First-principles data

Within DFT-PBEsol, Ga2SSe2 [Imm2] is found to have an average volume per atom of 23.4 Å^3/atom. Within HSE12, CsLi2Sb [Fm-3m, No. 225] is found to have an average volume per atom of 27.8 Å^3/atom. Within DFT-HSE06, LiMgLaPd2 [I-4m2, No. 119] (+0.8% [100] uniaxial strain) is found to have an average volume per atom of 20.7 Å^3/atom. CaMg2Sb2 [P-3m1, No. 164] was studied in DFT-r2SCAN, where its average volume per atom equals 28.5 Å^3/atom. When it is measured, the volume is 28.51 Å³/atom (diffraction). CdZnGe [Cmcm, No. 63] was studied in HISS (remark: doubtful: the cell's symmetry or starting geometry may have kept it from a lower structure), where its average volume per atom equals 20.1 Å^3/atom. Within SevenNet-0 (machine-learned potential), TlLaHgBr6 [P312, No. 149] (1 GPa) is found to have an average volume per atom of 36.9 Å^3/atom. Within PET-MAD-S 1.6 (machine-learned potential), ScZrN [P-6m2, No. 187] is found to have an average volume per atom of 15.8 Å^3/atom. Within DFT (LDA), NbOsAs [F-43m, No. 216] is found to have an average volume per atom of 17.3 Å^3/atom. Within HSEsol, Os2AlInO8 [P-1] (remark: doubtful) is found to have an average volume per atom of 10.5 Å^3/atom. Within r2SCAN+SOC, CdLaSn [P63/mmc] is found to have an average volume per atom of 28.0 Å^3/atom. Ba3PtO4 [I4/mmm, No. 139] (biaxial ε_∥ = +1%, (001) plane) was studied in DFT (LDA), where its average volume per atom equals 17.4 Å^3/atom. Within DFT-r2SCAN, LaFeGe3 [I4mm] is found to have an average volume per atom of 18.8 Å^3/atom. In the lab, it shows a volume of 19.01 Å³/atom (295 K, diffraction). CaBeZn2O4 [I-42m, No. 121] was studied in r2SCAN+rVV10 (remark: doubtful: it relaxed to a cell whose proportions differ from the given one's by over 8%), where its average volume per atom equals 10.5 Å^3/atom. Within DFT (LDA), HfPb2GeO8 [Cmm2] is found to have an average volume per atom of 12.1 Å^3/atom. Within DFT-PBEsol, SnGeSi [C2/m] (-1.6% biaxial strain in the (100) plane) is found to have an average volume per atom of 24.7 Å^3/atom. Within rVV10, RhAlCl6 [C2] is found to have an average volume per atom of 22.4 Å^3/atom.